Computed values

Crystal  Space group  System  Theory  Remark  Result  experiment
CsCu2Cl2I  P21/m  neutral Cl interstitial, 24-atom cell  N12  -  total spin moment ms of the cell 0.978 μ_B; largest atomic spin magnetic moment 0.145 μ_B  -
tristrontium aluminate  I4/mmm, no. 139  P incorporated on the O sublattice (PO) (next to 2 Al), 1/24 substitution  r2SCAN+D3(BJ)-ATM  -  total spin moment ms of the cell 1 μ_B; largest atomic spin magnetic moment 0.431 μ_B  -
HfAuIn(110)  I4/mmm, no. 139  7.2 Å thick layer  HSE06  -  workfunction 4.28 eV  -
HfNi4Au  F-43m, no. 216  neutral Ni vacancy defect (VNi), 24-atom host supercell  r2SCAN+rVV10  -  electronic density of states near the Fermi level (within about 0.4 eV) 0.772 states/eV per atom  -
Nb3V8Al  P3m1, no. 156  -  HISS  -  electronic density of states near the Fermi level (within about 0.4 eV) 0.765 states/eV per atom  -
Ca2AuO2Br  R-3m  neutral H interstitial, 24-atom cell  SCAN+rVV10  doubtful  total spin moment ms of the cell 0.333 μ_B; largest atomic spin magnetic moment 0.071 μ_B  -
Ta5W2  R-3m  (0001) surface, 13.0 Å film  PBEsol  -  workfunction 3.84 eV  -
ZrSnMoSe6  P-31c, no. 163  -  HSEsol  -  theoretical energy gap 0.00 eV  -
CdSiPAs(010)  Cc, no. 9  4.1 Å thick layer  r2SCAN+D3(BJ)  -  ionization potential (IP) 5.72 eV  -
Ta5WC6  C2/m, no. 12  -  PBEsol  -  softest optical mode frequency at q = 0 (negative if unstable) 65.76 cm-1  -
LaTiAlGe2  I-4m2  (100) surface, 6.1 Å film  PBEsol  -  surface energy per unit area 1.56 J m⁻²  -
ZnInF6  R-3  (11-20) surface, 10.5 Å film  r2SCAN+rVV10+SOC  -  electronic density of states near the Fermi level (within about 0.2 eV) 0.786 states/eV per atom  -
PtCu4(001)  I4/m, no. 87  3.7 Å thick layer  SOGGA  -  theoretical energy gap 0.00 eV  -
CdHg3ZnTe5  R3m  (11-20) surface, 9.1 Å film  LDA  doubtful: it includes the strain energy of another functional's geometry  surface energy per unit area 0.27 J m⁻²  -
Ta8Ru  I4/mmm  (110) surface, 13.8 Å film  r2SCAN  -  nearest-neighbor distance averaged over all atoms 2.771 Å; distance between the top and bottom atomic planes of the slab 11.47 Å; separation of the closest pair of atoms 2.689 Å  -
chalcopyrite CuBS2  -  Li incorporated on the B sublattice (LiB), 1/10 substitution  HSE06  -  theoretical width of the largest electronic gap close to EF 2.817 eV; theoretical highest occupied to lowest unoccupied eigenvalue gap 0.000 eV  undoped CuBS2 (I-42d): band gap 3.61 eV (powder, UV-Vis diffuse reflectance)
Li4Sr3Si2N6  C2/m, no. 12  -  DD-r2SCANH  -  theoretical width of the largest electronic gap close to EF 3.972 eV; theoretical highest occupied to lowest unoccupied eigenvalue gap 3.972 eV  -
CoFe(010)  Cmme, no. 67  5.9 Å thick layer  LDA  -  electronic density of states near the Fermi level (within about 0.2 eV) 1.089 states/eV per atom; spin polarisation near the Fermi level -65.19 %; largest atomic spin magnetic moment 2.690 μ_B  -
Sr2Sb2Te  -  (101) film, slab thickness of about 12 Å, indexed in the ordered cell, Sb atoms nearest the surface replaced with Nb  r2SCAN  -  electronic density of states near the Fermi level (within about 0.2 eV) 0.884 states/eV per atom  -
Hf3Zr3CN5  Pmm2, no. 25  neutral N vacancy defect (VN) (site 4 of 5), pure-element reservoirs, 24-atom supercell  TM  -  formation energy 3.50 eV  -
HfPtPdCu  I-4m2, no. 119  -  PBEsol  -  electronic density of states near the Fermi level (within about 0.2 eV) 0.358 states/eV per atom; Fermi-surface average of vF 5.578 10⁵ m/s; G_Hill 78.94 GPa; E_Hill 209.8 GPa; C11 259.4 GPa; C12 177.5 GPa  -
Hf2Co4Ga3  C2/m  (001) surface, 7.8 Å film  PBEsol+DMFT  -  max. long-lived d moment (PM state) 0.306 μ_B; largest instantaneous d-electron local moment 1.448 μ_B; mass enhancement m*/m 1.354  -
ordered Hf0.75Zr0.25S2  R-3m, no. 166  -  LDA  doubtful: it includes the strain energy of another functional's geometry  mixing energy relative to HfS2 and ZrS2 in the R-3m structure 0.530 meV/atom  -
CuAgHgSnS2Se2  P1, no. 1  -  PET-OMAD-S (machine-learned potential)  -  G_Hill 16.57 GPa; E_Hill 45.32 GPa; max. Γ phonon freq. (computed cell) 314.7 cm-1; mixing energy relative to Cu2HgSnS2Se2 and Ag2HgSnS2Se2 in the P1 structure 4.435 meV/atom; VRH Poisson's ratio 0.367; polycrystalline longitudinal elastic wave velocity vl 3.567 km s⁻¹  -